Simulation summary

Q: What does PBEsol give for CaMg2Sb2 (P-3m1) (+3% biaxial strain in the (0001) plane)?
A: The a is 4.782 Å, the unit cell dimension c is 7.314 Å, the crystal density is 3.808 g/cm³, the mean distance to the closest neighbouring atom is 2.974 Å, the shortest center-to-vertex distance in the Ca coordination polyhedron is 3.274 Å and the first-shell Ca bond distance (max.) is 3.274 Å.
In experiments on unstrained CaMg2Sb2 (Al2CaSi2 type, P-3m1), the density is 3.95 g/cm³ (direct density measurement). In experiments on unstrained CaMg2Sb2 (P-3m1), a = 4.649, c = 7.561 Å (polycrystal, powder X-ray diffraction).

Q: What does r2SCAN give for GaAlS2Se (Cm)?
A: The a is 12.43 Å, the cell length b is 3.752 Å, the unit cell dimension c is 5.478 Å, the crystal density is 3.442 g/cm³, the mean distance to the closest neighbouring atom is 2.263 Å and the interaxial angle β in the conventional cell is 115.1 °.

Q: What does r2SCAN give for SbSO (I4/mmm) (uniaxial strain ∥ [110]: +2%)?
A: The a is 3.858 Å, the unit cell dimension c is 14.27 Å, the crystal density is 5.313 g/cm³, the mean distance to the closest neighbouring atom is 2.207 Å, the shortest center-to-vertex distance in the O coordination polyhedron is 2.283 Å and the first-shell O bond distance (max.) is 2.283 Å.

Q: What does r2SCAN give for Li6S2Se (I4/mmm) (under biaxial strain of +0.75% in the (001) plane)?
A: The a is 4.122 Å, the unit cell dimension c is 17.33 Å, the crystal density is 2.083 g/cm³, the mean distance to the closest neighbouring atom is 2.504 Å, the shortest center-to-vertex distance in the S coordination polyhedron is 2.496 Å and the first-shell S bond distance (max.) is 2.499 Å.

Task: estimate the r2SCAN result for MgIr2Sn2 (P-3m1) (+1.5% biaxial strain in the (11-20) plane).
Answer: a 4.504 Å, unit cell dimension c 5.515 Å, crystal density 11.24 g/cm³, mean distance to the closest neighbouring atom 2.713 Å, shortest center-to-vertex distance in the Sn coordination polyhedron 2.705 Å and first-shell Sn bond distance (max.) 2.810 Å

Q: What does r2SCAN give for ScRh3B2 (P6/mmm)?
A: The a is 5.340 Å, the unit cell dimension c is 3.050 Å, the crystal density is 8.274 g/cm³, the mean distance to the closest neighbouring atom is 2.315 Å and the average nearest-neighbor distance around Rh (CN = 4) is 2.168 Å.

Q: What does r2SCAN give for ScPdAg (Cmcm)?
A: The a is 3.502 Å, the cell length b is 13.87 Å, the unit cell dimension c is 4.326 Å, the crystal density is 8.197 g/cm³, the mean distance to the closest neighbouring atom is 2.794 Å and the shortest center-to-vertex distance in the Ag coordination polyhedron is 2.797 Å.

Q: What does r2SCAN give for TeO2 (C2) (remark: doubtful: two programs disagree under PBEsol)?
A: The a is 7.679 Å and the shortest center-to-vertex distance in the Te coordination polyhedron is 1.851 Å.

Task: estimate the r2SCAN result for FrCs3Br4 (Cmmm) (under biaxial strain of -2.25% in the (010) plane).
Answer: a 10.17 Å, cell length b 14.79 Å, unit cell dimension c 5.085 Å, crystal density 4.087 g/cm³, mean distance to the closest neighbouring atom 3.587 Å and shortest center-to-vertex distance in the Fr coordination polyhedron 3.628 Å

Task: estimate the r2SCAN result for Ga5In3N8 (P3m1).
Answer: a 3.312 Å, unit cell dimension c 21.75 Å, crystal density 6.472 g/cm³ and mean distance to the closest neighbouring atom 1.985 Å

Q: What does r2SCAN give for Ca2MgAsSb (Cmc2_1)?
A: The a is 4.407 Å, the cell length b is 16.54 Å, the unit cell dimension c is 7.670 Å, the crystal density is 3.578 g/cm³, the mean distance to the closest neighbouring atom is 2.818 Å and the shortest center-to-vertex distance in the Sb coordination polyhedron is 2.890 Å.

Task: estimate the r2SCAN result for ZnGePAs (R3m) (external pressure of 2 GPa).
Answer: a 3.895 Å, unit cell dimension c 19.02 Å, crystal density 4.862 g/cm³, mean distance to the closest neighbouring atom 2.325 Å, shortest center-to-vertex distance in the As coordination polyhedron 2.484 Å and first-shell As bond distance (max.) 2.533 Å